Computed values

DFT (PBEsol) run on MnIrCoGe (F4̄3m) finished: DOS near EF (about ±0.2 eV) = 0.261 states/eV per atom, average band velocity magnitude at EF = 5.828 10⁵ m/s, degree of spin polarisation around EF = 96.93 %, GH = 75.26 GPa, E_Hill = 204.0 GPa, elastic stiffness c11 = 291.4 GPa
r2SCAN+rVV10 run on Mg₃Pt₂In₂ (R3̄m), in the Mg₃Ni₂In₂ lattice finished: DOS near EF (about ±0.2 eV) = 0.262 states/eV per atom
DFT (PBEsol) run on CoRuP2 (P21/m), +0.5% uniaxial strain along [010] finished: DOS near EF (about ±0.2 eV) = 0.376 states/eV per atom
DFT (PBEsol) run on SnGeC4 (Cm) finished: DOS near EF (about ±0.2 eV) = 0.176 states/eV per atom
r2SCAN+rVV10 run on IrPd₃ (Pm3̄m) finished: DOS near EF (about ±0.2 eV) = 1.262 states/eV per atom
r2SCAN+rVV10 run on Mn₃Sn (Pm3̄n) (remark: not the ground state) finished: DOS near EF (about ±0.2 eV) = 0.595 states/eV per atom, degree of spin polarisation around EF = -65.57 %, maximum spin magnetic moment on a single atom = 3.811 μ_B, relative energy vs. the P63/mmc polymorph = 32.51 meV per atom [measured: Mn3Sn (P63/mmc): ordered moment 2.54 μB (single crystal, for Mn, single-crystal neutron diffraction at 300 K)]
HSE06 hybrid DFT run on Rb₂MnI₆ (Fm3̄m), in the K₂MnI₆ lattice finished: DOS near EF (about ±0.2 eV) = 0.279 states/eV per atom, degree of spin polarisation around EF = 42.70 %, maximum spin magnetic moment on a single atom = 4.039 μ_B
DFT (PBEsol) run on V2Al5Fe (Cmmm) finished: DOS near EF (about ±0.2 eV) = 0.661 states/eV per atom, degree of spin polarisation around EF = -8.65 %, maximum spin magnetic moment on a single atom = 2.515 μ_B